First-principles data

In the lab, HfGeO4 (I41/a) at ambient pressure shows a volume of 10.34 Å³/atom (diffraction). We ran DFT-PBEsol on HfGeO₄ (space group I4̄m2) (6 GPa) (remark: doubtful) and found that its volume per atom is 12.0 Å^3/atom.